Task: estimate the HSE result for the (110) surface of tetragonal Ag-In compound AgIn4 in I4/m (14.6 Å film).
Answer: theoretical band gap Eg 0.00 eV

Task: estimate the HSE result for the (11-20) surface of trigonal HgZn3S3Te in P3m1 (8.0 Å film).
Answer: theoretical band gap Eg 2.23 eV

Task: estimate the rMS-RPBEl result for the (010) surface of Ag2SnSSe2 in Cmc21 (10.9 Å film).
Answer: theoretical band gap Eg 0.78 eV

Q: What does LDA give for a 2D form of rhombohedral ZrS2 (zirconium sulfide) in R-3m (1 layer)?
A: The theoretical band gap Eg is 0.96 eV.
In the lab, bulk ZrS2 (phase not stated) shows a band gap of 1.68 eV (single crystal, 298 K, indirect, E perpendicular to c, optical transmission).

Task: estimate the HSEsol result for the (101) surface of tetragonal LaInOSe2 in P4/nmm (7.8 Å film).
Answer: theoretical band gap Eg 2.23 eV

Q: What does HSE give for the (001) surface of BaAsF in Cmcm (10.7 Å film)?
A: The theoretical band gap Eg is 0.00 eV.

Task: estimate the HISS result for Pd6Ga8Al in R-3.
Answer: theoretical band gap Eg 0.00 eV

Q: What does r²SCAN give for a (10-10) film of Mg3Ir2PdIn3 (about 13 Å thick (on the ordered crystal's own axes))?
A: The theoretical band gap Eg is 0.00 eV.

Q: What does LDA give for the (100) surface of orthorhombic Bi2Se2Te in Immm (12.7 Å film)?
A: The theoretical band gap Eg is 0.87 eV.
In the lab, bulk Bi2Se2Te (alloy, R-3m) shows a band gap of 0.25 eV (ARPES at 10-80 K).

Q: What does SCAN0 give for monoclinic BeCu2GeS4 in C2?
A: The theoretical band gap Eg is 3.04 eV.

Task: estimate the GGA-PBEsol result for ScHfRh6 in P4/mmm.
Answer: theoretical band gap Eg 0.00 eV

Q: What does BEEF-vdW give for orthorhombic La4Cu4As3P in Imm2?
A: The theoretical band gap Eg is 0.00 eV.

Task: estimate the HISS result for the (11-20) surface of trigonal CaSn2Te3 (calcium tin telluride) in P-3m1 (4.5 Å film).
Answer: theoretical band gap Eg 2.54 eV

Q: What does HSE give for a (100)-oriented slab of Ba-Pt-Au-Bi compound BaPtAuBi2 (about 10 Å thick (on the ordered crystal's own axes), with As for the outermost Bi)?
A: The theoretical band gap Eg is 0.00 eV.

Task: estimate the HSE result for Fe5CoPd4 in Pmmm.
Answer: theoretical band gap Eg 0.00 eV

Task: estimate the HSEsol result for WCrFeAl in F-43m.
Answer: theoretical band gap Eg 0.00 eV

Task: estimate the HSE12s result for the (10-11) surface of trigonal Ce2N2Se in P-3m1 (15.1 Å film).
Answer: theoretical band gap Eg 1.50 eV

Task: estimate the HISS result for the (010) surface of BaNb2O6 in C2/m (7.8 Å film).
Answer: theoretical band gap Eg 5.97 eV
As measured, bulk BaNb2O6 (C2221) has a band gap of 3.84 eV (powder, diffuse reflectance).

Task: estimate the HSE result for triclinic Ta2Mo4C5 (tantalum molybdenum carbide) in P1.
Answer: theoretical band gap Eg 0.00 eV

Q: What does HSE give for the (101) surface of tetragonal Zr-Ir-Pt compound Zr4IrPt in P4/mcc (8.4 Å film)?
A: The theoretical band gap Eg is 0.00 eV.

Task: estimate the GGA-PBEsol result for the (100) surface of tetragonal Sr2HfSnO6 (strontium hafnium tin oxide) in I4/m (11.4 Å film).
Answer: theoretical band gap Eg 2.73 eV

Task: estimate the GW (G0W0@r2SCAN) result for the (010) surface of monoclinic SrSnS2 (strontium tin sulfide) in P21/m (6.2 Å film).
Answer: theoretical band gap Eg 2.13 eV

Task: estimate the WC result for the (001) surface of monoclinic Pt-Ag compound PtAg2 in P2/m (12.3 Å film).
Answer: theoretical band gap Eg 0.00 eV

Task: estimate the DD-r2SCANH result for orthorhombic NaLi2BiO4 (sodium lithium bismuth oxide) in Fmmm.
Answer: theoretical band gap Eg 2.93 eV